First-principles data

A sheet of ordered SnSe<sub>0.5</sub>Te<sub>0.5</sub> (+1% in-plane biaxial strain) was studied in r2SCAN, where its CBM depth below vacuum equals 3.32 eV.
Within PBEsol, C49 zirconium disilicide (biaxial ε<sub>∥</sub> = +1%, (010) plane) is found to have a volume per atom of 16.5 Å³ per atom. In the lab, unstrained ZrSi2 (Cmcm) shows a volume of 16.79 Å³/atom (diffraction).
Within PET-OMat-S (machine-learned potential), LaCeNi<sub>2</sub>Bi<sub>2</sub> in P-4m2, tetragonal (remark: without LO-TO splitting) is found to have a top zone-centre optical mode of 146 cm-1.
Within PET-MAD-S 1.6+D3(BJ) (machine-learned potential), TiNAt in Pmmn, orthorhombic (remark: without LO-TO splitting) is found to have a top zone-centre optical mode of 632 cm-1.
Within PBEsol, Ti<sub>2</sub>Nb<sub>7</sub> in C2/m, monoclinic (under an applied pressure of 2 GPa) is found to have a density of electronic states g(E) within roughly 0.2 eV on either side of the Fermi level of 1.512 states/eV per atom, a shear modulus (VRH average) of 35.83 GPa, a Young's modulus (Voigt–Reuss–Hill average) of 100.5 GPa, a Poisson's ratio (Voigt–Reuss–Hill average) of 0.403, a longitudinal sound velocity v<sub>l</sub> (polycrystalline) of 5.219 km/s and a transverse sound velocity v<sub>t</sub> of the polycrystalline aggregate of 2.108 km/s.
Sn<sub>7</sub>S<sub>5</sub>Se<sub>2</sub> in C2/m, monoclinic was studied in PBEsol, where its mass density equals 5.585 g/cm3, its average nearest-neighbor distance equals 2.884 Å, its lattice parameter a equals 17.89 Å, its b-axis lattice constant equals 4.107 Å, its c lattice constant equals 10.03 Å and its interaxial angle β in the conventional cell equals 112.0 degrees.
Mn<sub>4</sub>FeRu<sub>3</sub>Ni<sub>4</sub>Ga<sub>4</sub> in P-43m, cubic was studied in AM05 (remark: doubtful: it includes the strain energy of another functional's geometry), where its enthalpy of formation equals -0.19 eV per atom.
KNaZn3O4 in Cm (+2.25% biaxial strain in the (001) plane, other dimensions held) was studied in MACE-MPA-0 (machine-learned potential), where its strain energy per atom equals 7.059 meV atom⁻¹ and its average of the two in-plane principal stresses (tension taken as positive) equals 3.392 GPa.
akimotoite (MgSiO3) in R-3 was studied in HSE06+BSE, where its index of refraction at 589 nm (excitons included) equals 1.790. When MgSiO3 (clinoenstatite) is measured, the refractive index is 1.66 (at 589 nm, single listed index).
Within rev-vdW-DF2, ZrPt<sub>2</sub>Se<sub>5</sub>Te in Cm, monoclinic (remark: doubtful: the gap is so narrow that the bands may be inverted) is found to have a m<sub>h</sub>* (harmonic average over directions) of 0.689 m_e.
K2SrZn2S4 in C2/m was studied in MVS, where its electron effective mass m* equals 0.34 m_e.
Within PBEsol, Mn<sub>2</sub>Fe<sub>3</sub>Al in P4/mmm, tetragonal (same cell size and shape as Ti<sub>2</sub>Fe<sub>3</sub>Al) is found to have a density of electronic states g(E) within roughly 0.2 eV on either side of the Fermi level of 1.008 states/eV per atom, a spin polarization ratio near the Fermi energy of 64.06 % and a largest on-site spin moment of 2.087 μ_B.
Within PBEsol, Ti<sub>2</sub>TaMo in P4/mmm, tetragonal is found to have a density of electronic states g(E) within roughly 0.2 eV on either side of the Fermi level of 1.652 states/eV per atom and an average band velocity magnitude at E<sub>F</sub> of 3.565 10⁵ m/s.
Within MACE-MPA-0 (machine-learned potential), Hg<sub>3</sub>Zn<sub>5</sub>S<sub>6</sub>Te<sub>2</sub> in P3m1, trigonal (+0.5% [0001] uniaxial strain) is found to have a strain energy per atom of 0.152 meV atom⁻¹ and an applied uniaxial stress (σ > 0 for tension) of 0.391 GPa.
Within vdW-DF-cx, B4N2PBi in Cm is found to have a density of electronic states g(E) within roughly 0.2 eV on either side of the Fermi level of 0.260 states/eV per atom.
Within WC, Y<sub>3</sub>CoAg<sub>2</sub> in P4/mmm, tetragonal is found to have a density of electronic states g(E) within roughly 0.2 eV on either side of the Fermi level of 0.767 states/eV per atom, a spin polarization ratio near the Fermi energy of 4.58 % and a largest on-site spin moment of 0.992 μ_B.
Within r2SCAN, Li3GaN2 in Ia-3 is found to have a calculated bandgap of 3.07 eV. Experimentally, it has an optical gap of 4.15 eV (Li3AlN2 type, 298 K, optical absorbance and photoacoustic).
Within rev-vdW-DF2, SnNS<sub>3</sub> in R-3, rhombohedral is found to have a density of electronic states g(E) within roughly 0.2 eV on either side of the Fermi level of 0.250 states/eV per atom.
Within HSE06, Pb<sub>2</sub>Mg<sub>6</sub>Se<sub>4</sub>Te<sub>3</sub>S in Fmm2, orthorhombic is found to have a mass density of 4.280 g/cm3, an average nearest-neighbor distance of 2.647 Å, a lattice parameter a of 8.754 Å, a b-axis lattice constant of 8.878 Å, a c lattice constant of 25.78 Å and an average of the 4 shortest interatomic distances from the Mg site of 2.667 Å.
TiCo<sub>6</sub>Ge<sub>5</sub> in Cmmm, orthorhombic was studied in PBEsol, where its density of electronic states g(E) within roughly 0.4 eV on either side of the Fermi level equals 0.770 states/eV per atom, its spin polarization ratio near the Fermi energy equals -28.23 % and its largest on-site spin moment equals 0.683 μ_B.
Within PBEsol, Mn<sub>4</sub>Co<sub>2</sub>SnSi in P-4m2, tetragonal (same cell size and shape as Mn<sub>4</sub>Co<sub>2</sub>SiGe) is found to have an average nearest-neighbor distance of 2.388 Å and an average of the 8 shortest interatomic distances from the Sn site of 2.493 Å.
C<sub>10</sub>H<sub>5</sub>Cl<sub>2</sub>NO<sub>2</sub> in P-1, triclinic (under an applied pressure of 3 GPa) was studied in r²SCAN+D3(BJ) (remark: doubtful: two programs disagree under rVV10), where its m<sub>h</sub>* (harmonic average over directions) equals 4.265 m_e.
Fe<sub>3</sub>CoN<sub>4</sub> in P-43m, cubic (biaxial ε<sub>∥</sub> = +1%, (001) plane) was studied in AM05, where its density of electronic states g(E) within roughly 0.2 eV on either side of the Fermi level equals 0.561 states/eV per atom.
MgLa2HfO6 in R3 was studied in PBEsol, where its m<sub>h</sub>* (harmonic average over directions) equals 1.080 m_e and its 50th-percentile optical transition energy equals 8.185 eV.
Within r2SCAN, GaAlNAs in Pmm2, orthorhombic is found to have a volume per atom of 16.1 Å³ per atom.
Within PBEsol, MgMnRu<sub>4</sub>Ga<sub>2</sub> in P4/mmm, tetragonal (ordered P4/mmm structure with 67% unlike-atom pairs) is found to have a density of electronic states g(E) within roughly 0.4 eV on either side of the Fermi level of 0.850 states/eV per atom, a spin polarization ratio near the Fermi energy of 12.88 %, a largest on-site spin moment of 2.504 μ_B and an energy relative to the P4/mmm ordering with 100% unlike pairs of 9.551 meV atom⁻¹.
Within PET-OMat-S (machine-learned potential), GdNb<sub>2</sub>Al<sub>4</sub> in I4/mmm, tetragonal is found to have a lowest zone-center optical phonon frequency (negative if imaginary) of 110.9 cm-1.
C<sub>12</sub>H<sub>14</sub>Cl<sub>4</sub>N<sub>4</sub>O<sub>2</sub>Pt in P-1, triclinic (under an applied pressure of 3 GPa) was studied in GLLB-SC, where its electron effective mass m* equals 2.89 m_e.
Within HSE06, MgCuGaTe<sub>3</sub> in Cm, monoclinic is found to have an enthalpy of formation of -0.60 eV per atom.
β-manganese pyrovanadate (biaxial ε<sub>∥</sub> = -2.4%, (001) plane) was studied in r²SCAN+rVV10, where its volume per atom equals 12.0 Å³ per atom. When unstrained Mn2V2O7 (C2/m) is measured, the volume is 12.85 Å³/atom (diffraction).
Within PBEsol, PaRu2In in Fm-3m (+1.6% biaxial strain in the (001) plane) is found to have a volume per atom of 18.2 Å³ per atom.
Within r2SCAN, ordered HgSe<sub>0.125</sub>Te<sub>0.875</sub> in Pmm2, orthorhombic (biaxial ε<sub>∥</sub> = -2.4%, (001) plane) is found to have a volume per atom of 34.3 Å³ per atom.